First-principles data

compound & space group & system & functional & remark & result & observed \\
\hline
HfSSe & P2/m, no. 10 & - & PET-OMat-S+D3(BJ) (machine-learned potential) & without LO-TO splitting & top zone-centre optical mode 314 cm⁻¹ & - \\
Fe-Co-Cu compound Fe2Co5Cu3 & P3m1, no. 156 & - & SevenNet-0 (machine-learned potential) & - & incompressibility 116 GPa & - \\
MgCdZn2S4 & P3m1 & -3% uniaxial strain along [0001], other dimensions held & PBEsol & - & CBM effective mass 0.17 mₑ & - \\
MoB2 & P63/mmc & - & SevenNet-0 (machine-learned potential) & - & incompressibility 309 GPa & MoB2 (R-3m): bulk modulus = 296 GPa (powder, synchrotron XRD in diamond anvil cell) \\
indium gallium arsenide In3GaAs4 & R3m, no. 160 & - & r2SCAN & doubtful: the gap is so narrow that the bands may be crossed or inverted & calculated smallest direct gap 0.022 eV & In3GaAs4 (alloy, F-43m): band gap = 0.57 eV (13 K, photoluminescence) \\
SiSn & P3m1, no. 156 & - & PBE & - & mean atomic volume 27.9 Å^3/atom & - \\
zinc-blende GaP & - & - & r2SCAN+D3(BJ) & - & mean atomic volume 20.3 Å^3/atom & volume = 20.24 Å³/atom (diffraction) \\
W2Mo2S3Se5 & P3m1, no. 156 & biaxially strained by +1.5% in the (0001) plane & PBE+D3(BJ) & - & hole eff. mass (directional harmonic avg.) 0.904 mₑ; ΔE vs. the undeformed cell 6.237 meV per atom; ⟨σ∥⟩ (tension positive) 3.606 GPa & - \\
Ru-Pt compound RuPt & P4/mmm, no. 123 & in the unit cell of FeRu & MACE-MPA-0 (machine-learned potential) & without LO-TO splitting & top zone-centre optical mode 288 cm⁻¹ & - \\
NbAl2 & I4/mmm & at 6 GPa & PBEsol & - & volume change -4.145 % & - \\
Ba3V2O7 & I4/mmm & - & PBE & - & mass per unit volume 6.180 g/cc; mean distance to the closest neighbouring atom 2.161 Å; unit-cell parameter a 3.984 Å; unit-cell parameter c 21.19 Å; average nearest-neighbor distance at the 6-coordinate V site 1.979 Å & - \\
BaCaTiO4 & I4mm & -0.8% biaxial strain in the (100) plane & MACE-MPA-0 (machine-learned potential) & - & ΔE vs. the undeformed cell 1.159 meV per atom; ⟨σ∥⟩ (tension positive) -1.656 GPa & - \\
hexagonal MoP & - & - & PBE & - & mean atomic volume 14.5 Å^3/atom & volume = 14.35 Å³/atom (diffraction) \\
strontium zirconium lead oxide Sr2ZrPbO6 & Amm2, no. 38 & - & PBEsol & - & formation energy per atom -2.50 eV atom⁻¹ & - \\
Cd2SeS & Pmn21, no. 31 & biaxially strained by +1.5% in the (001) plane & MACE-MPA-0 (machine-learned potential) & - & mean atomic volume 28.4 Å^3/atom & - \\
barium titanium niobium sulfide Ba2TiNbS6 & P-3m1, no. 164 & - & MACE-MPA-0 (machine-learned potential) & - & wavenumber of the lowest-lying optical phonon at the Brillouin zone centre (negative if imaginary) -44.38 cm⁻¹ & - \\
zirconium titanium nitride Zr2Ti3N5 & C2/m, no. 12 & - & PBEsol & - & electronic density of states near the Fermi level (within about 0.2 eV) 0.416 states/eV per atom & - \\
SnSiGe2 & P3m1, no. 156 & P3m1 ordering, 17% unlike pairs & GFN1-xTB (tight binding) & - & mean atomic volume 25.6 Å^3/atom & - \\
barium calcium manganese oxide BaCaMn2O6 & P-6m2, no. 187 & - & PET-OMat-S (machine-learned potential) & - & mean atomic volume 13.4 Å^3/atom & - \\
Pd2Ni6GeSi7 & Pm, no. 6 & [010] axis strained uniaxially by -1.5% & PBEsol & - & unit-cell parameter a 7.790 Å; b-axis lattice constant 3.334 Å; unit-cell parameter c 7.833 Å; mass per unit volume 6.834 g/cc; mean distance to the closest neighbouring atom 2.306 Å; distance from nickel to the closest atom in its first coordination shell 2.240 Å & - \\
LaSb2FeO6 & R3, no. 146 & - & PBEsol & - & hole eff. mass (directional harmonic avg.) 2.910 mₑ; largest local magnetic moment (spin contribution) 3.914 μ_B & - \\
MoSSe & P3m1, no. 156 & - & PBE+D3(BJ) & - & mean atomic volume 18.4 Å^3/atom & - \\
strontium niobium tin oxide Sr2NbSnO6 & P4/mmm, no. 123 & - & PBE & - & electronic density of states near the Fermi level (within about 0.2 eV) 0.218 states/eV per atom & - \\
Mo2S3Se & P3m1, no. 156 & [1-100] axis strained uniaxially by -3% & MACE-MPA-0+D3(BJ) (machine-learned potential) & - & wavenumber of the lowest-lying optical phonon at the Brillouin zone centre (negative if imaginary) 19.39 cm⁻¹ & - \\
strontium zirconium oxide SrZrO3 & Amm2, no. 38 & - & LAK & - & mean atomic volume 14.6 Å^3/atom & SrZrO3 (Pnma): volume = 13.79 Å³/atom (diffraction) \\
Co3Pt2Ni3 & Pm & +4.5% uniaxial strain along [010] & PBEsol & - & electronic density of states near the Fermi level (within about 0.2 eV) 1.243 states/eV per atom; spin polarisation of the electronic states near the Fermi level -71.91 %; largest local magnetic moment (spin contribution) 1.815 μ_B; ΔE vs. the undeformed cell 20.12 meV per atom; uniaxial stress σ (positive in tension) 10.54 GPa & - \\
Ca2VGeO6 & P4/mmm, no. 123 & - & CHGNet 0.3.0 (machine-learned potential) & - & mean atomic volume 11.2 Å^3/atom & - \\
beryllium oxide BeO & Fm-3m, no. 225 & - & PBE & - & formation energy per atom -2.26 eV atom⁻¹ & BeO (P63mc): formation enthalpy = -611 kJ/mol, or -3.17 eV/atom (298 K) \\
anatase HfO2 & - & -3% biaxial strain in (001), no Poisson relaxation & LDA & - & calculated energy band gap 4.52 eV & unstrained HfO2 (monoclinic, P21/c): band gap = 5.7 eV \\
Cd3SSeTe & P3m1, no. 156 & - & r2SCAN0 & - & calculated smallest direct gap 1.719 eV & - \\
InBSb2 & R3m, no. 160 & - & LDA & - & electronic density of states near the Fermi level (within about 0.2 eV) 0.217 states/eV per atom; mean Fermi speed 4.664 10⁵ m/s & - \\
Mn3FeP4 & Pm & -0.75% biaxial strain in the (010) plane & MACE-MPA-0 (machine-learned potential) & - & mean atomic volume 11.2 Å^3/atom & - \\